Q: What does LDA give for a sheet of 3R-MoSSe (R3m) (1 layer)?
A: The average electron effective mass is 0.54 m_0.

Task: estimate the MACE-MPA-0 (machine-learned potential) result for GaB5Sb2As4 (Cm).
Answer: modulus of rigidity (Hill average) 46.57 GPa, Hill-averaged Young's modulus 122.3 GPa, highest zone-center phonon frequency of the computed cell 501.2 cm⁻¹, formation energy referenced to the Cm phases of GaB5As6 and GaB5Sb6 46.53 meV/atom, isotropic Poisson ratio (VRH) 0.313 and calculated Vickers hardness (empirical relation) 7.031 GPa

Q: What does LDA give for the rhombohedral ZnGePAs (11-20) surface (R3m) (7.8 Å film)?
A: The electron affinity χ is 4.92 eV.

Q: What does LDA give for a P atom occupying a N lattice site (PN) (site 1 of 2) in rhombohedral Hf4CN3 (R-3m) (1 in 12) (remark: doubtful: it includes the strain energy of another functional's geometry)?
A: The substitution energy is 3.93 eV.

Task: estimate the HSE06@PBE result for a 2D form of monoclinic PtSnS2Se2 (Pm) (2 layers) (remark: doubtful).
Answer: electron affinity χ 4.96 eV

Task: estimate the PBEsol result for orthorhombic VTi4N5 (Immm).
Answer: average volume per atom 9.1 Å3/atom

Task: estimate the HSE06@PBE result for MgGeO3 (C2/m).
Answer: calculated lowest direct band-gap energy E_dir 4.042 eV
In the lab, MgGeO3 (Pbca) shows an optical gap of 5.68 eV (polycrystal, 295 K, diffuse reflectance).

Task: estimate the r2SCAN+D3(BJ) result for a 2D form of CdI2-type H2ZnO2 (4 layers).
Answer: energy of cleavage 0.66 J/m²

Task: estimate the PBE result for the orthorhombic VTa2C3 (001) surface (Immm) (9.3 Å film).
Answer: E_vac − E_F 3.86 eV

Task: estimate the PBE result for the monoclinic Cd5Se2Te3 (010) surface (Cm) (9.1 Å film).
Answer: electron affinity χ 4.13 eV

Task: estimate the LDA+U result for brucite-type H2NiO2.
Answer: net spin moment 0.40 μB per atom

Task: estimate the LDA result for a (10-10) film of NiTe (about 10 Å thick, with Se for the outermost Te).
Answer: E_vac − E_F 5.30 eV

Q: What does PBEsol give for monoclinic W2Ta4CN5 (Pm)?
A: The ΔE_f is -1.13 eV atom⁻¹.

Task: estimate the PBEsol result for the (110) surface of L10 NiPt (P4/mmm) (9.5 Å film).
Answer: E_vac − E_F 5.44 eV

Task: estimate the PBE result for the tetragonal ZnBaAsF (100) surface (P4/nmm) (8.4 Å film).
Answer: ionization energy 3.62 eV

Q: What does PBE give for triclinic SnGeSi2O8 (P1) (remark: doubtful)?
A: The hole effective mass (harmonic mean over directions) is 2.042 m_0.

Q: What does r²SCAN give for the monoclinic AlIn2P2As (010) surface (Cm) (8.2 Å film)?
A: The calculated lowest direct band-gap energy E_dir is 1.844 eV.

Task: estimate the PBEsol result for a Bi atom occupying a Si lattice site (BiSi) in cubic Si4Ge3C (P-43m) (1 in 16) (remark: doubtful: it includes the strain energy of another functional's geometry).
Answer: substitution energy 1.36 eV

Task: estimate the PBE result for the tetragonal lanthanum aluminium oxide (100) surface (I4/mcm) (5.4 Å film).
Answer: electron affinity χ 2.09 eV

Q: What does PBE give for alpha-dicobalt silicide?
A: The average volume per atom is 10.6 Å3/atom.
In the lab, it shows a volume of 10.89 Å³/atom (diffraction).

Task: estimate the PBE result for the (100) surface of PtNiGeSi (Pmn21) (7.1 Å film).
Answer: density of states within about 0.2 eV of the Fermi energy 0.451 states/eV per atom

Task: estimate the PBE result for trigonal AlInPAs (P3m1).
Answer: lattice constant a 4.108 Å, cell length c 6.807 Å, D_calc 4.134 g/cm³, avg. NN distance r_NN 2.500 Å and minimum distance between any two atoms 2.470 Å

Task: estimate the PBE result for Mo3W3CoIr (R3).
Answer: D_calc 14.84 g/cm³, avg. NN distance r_NN 2.531 Å, lattice constant a 7.015 Å, cell length c 8.588 Å, mean separation ⟨d⟩ between molybdenum and its 14 closest neighbors 2.883 Å and mean separation ⟨d⟩ between tungsten and its 14 closest neighbors 2.882 Å

Task: estimate the MEAM (force field) result for the cubic Ti2Ni (111) surface (Fm-3m) (10.1 Å film).
Answer: surface energy σ 2.48 J/m²